Simulation summary

PET-OMat-S (machine-learned potential) run on Al2PtBa (R3m) finished: C44 = 12.87 GPa, Hill-averaged Poisson ratio = 0.292, isotropic aggregate V_P = 3.807 km s⁻¹, aggregate shear-wave velocity V_S = 2.064 km s⁻¹, θ_D from elastic constants = 231.9 K
HSEsol run on WVRu6 (P-6m2) finished: cell volume per atom = 13 Å3/atom
GGA-PBEsol run on gallium nitride (GaN) (R3m), ε_biax = -0.8% in the (0001) plane (remark: without LO-TO splitting) finished: highest phonon wavenumber at q = 0 (without LO–TO splitting) = 710 cm-1 [experiment: unstrained GaN (F-43m): highest zone-centre phonon 552 cm⁻¹]
GAM run on TlCaO6I (P312) finished: static k value = 12
r²SCAN run on TiGeO4 (F-43m) finished: calculated E_g = 4.9 eV
PET-OMat-S (machine-learned potential) run on GeSi2 (Imma), at 6 GPa finished: cell volume per atom = 20 Å3/atom
r2SCAN-L run on Ir4LaSr (F-43m) finished: cell volume per atom = 19 Å3/atom
HSE run on Zn4CdS3Te2 (R3m), pressure: 4 GPa finished: change in cell volume = -5.916 %
HSE run on Zn3IrSc4 (P4/mmm) finished: lowest zone-centre optic mode frequency (negative when imaginary) = 58.92 cm-1
HSE run on AlY2Si2 (Immm), ε_biax = -1% in the (001) plane finished: calculated E_g = 0.0 eV
r2SCAN+rVV10 run on Zn2Ba3O5 (Immm) finished: cell volume per atom = 17 Å3/atom
GGA-PBEsol run on InAuGeO4 (I-4) finished: calculated density = 7.035 g cm⁻³, average nearest-neighbor distance = 1.895 angstrom, a = 5.753 angstrom, mean distance d_avg of the 4 nearest atoms from the Au site = 2.323 angstrom